Computed values

Within PBEsol, orthorhombic Sr2HfO4 (strontium hafnium oxide) (Pbam) ((001) plane strained biaxially by -3%) (remark: without LO-TO splitting) is found to have a highest-frequency Γ mode without LO–TO splitting of 659 1/cm.
Zr2RuHg (P4/mmm) was studied in LDA (remark: without LO-TO splitting), where its highest-frequency Γ mode without LO–TO splitting equals 235 1/cm.
Within PBEsol, tetragonal Ti2Rh2SbAs (P-4m2) (remark: without LO-TO splitting) is found to have a highest-frequency Γ mode without LO–TO splitting of 290 1/cm.
Within BLYP, tetragonal CsMg4Sb3 (cesium magnesium antimonide) (P4/mmm) (2 GPa) (remark: without LO-TO splitting) is found to have a highest-frequency Γ mode without LO–TO splitting of 274 1/cm.
Sn2Ge3 (Imma) was studied in r2SCAN (remark: without LO-TO splitting), where its highest-frequency Γ mode without LO–TO splitting equals 250 1/cm.
orthorhombic Nb-Au compound NbAu (Pmma) (constrained to the NbPt lattice) was studied in HSE06 (remark: without LO-TO splitting), where its highest-frequency Γ mode without LO–TO splitting equals 236 1/cm.
Within r2SCAN, Cd4SnTe5 (R3m) (on the lattice of Cd4ZnTe5) (remark: without LO-TO splitting) is found to have a highest-frequency Γ mode without LO–TO splitting of 174 1/cm.
Within HSE06, 4H-SiC (P6_3mc) (applied [0001]–[1-100] shear of +3%) (remark: without LO-TO splitting) is found to have a highest-frequency Γ mode without LO–TO splitting of 942 1/cm. In experiments on unstrained SiC (3C (zinc blende), F-43m), the highest zone-centre phonon is 797.5 cm⁻¹ (292 K, FTIR reflectance).
hexagonal-diamond Ge (P6_3/mmc) (+1% [1-100] uniaxial strain) was studied in vdW-DF3-opt2 (remark: without LO-TO splitting), where its highest-frequency Γ mode without LO–TO splitting equals 285 1/cm. Experimentally, unstrained Ge (4-layer polytype, P63/mmc) has a highest zone-centre phonon of 299 cm⁻¹ (powder, Raman).
tetragonal MgCoGe (magnesium cobalt germanide) (P4/nmm) was studied in HSE06 (remark: without LO-TO splitting), where its highest-frequency Γ mode without LO–TO splitting equals 309 1/cm.
Within HSE06, cubic ZrMnCoGe (zirconium manganese cobalt germanide) (F-43m) ((001) plane strained biaxially by +3%) (remark: without LO-TO splitting) is found to have a highest-frequency Γ mode without LO–TO splitting of 278 1/cm.
cubic Cs2KRuH6 (cesium potassium ruthenium hydride) (Fm-3m) was studied in LDA (remark: without LO-TO splitting), where its highest-frequency Γ mode without LO–TO splitting equals 1823 1/cm.
Within r2SCAN+D3(BJ), monoclinic HfSn2S5Se (Cm) (under uniaxial strain of -4.5% in the [001] direction, other dimensions fixed) (remark: without LO-TO splitting) is found to have a highest-frequency Γ mode without LO–TO splitting of 342 1/cm.
Within vdW-DF-cx, tetragonal Zr-Ta compound ZrTa (P4/nmm) (remark: without LO-TO splitting) is found to have a highest-frequency Γ mode without LO–TO splitting of 186 1/cm.
hexagonal Mg-Co-Sn compound Mg2CoSn (P6_3/mmc) was studied in SevenNet-0 (machine-learned potential) (remark: without LO-TO splitting), where its highest-frequency Γ mode without LO–TO splitting equals 287 1/cm.
Cd2HfSnO6 (R3) (+3% biaxial strain in the (0001) plane, other dimensions held) was studied in PBEsol (remark: without LO-TO splitting), where its highest-frequency Γ mode without LO–TO splitting equals 660 1/cm.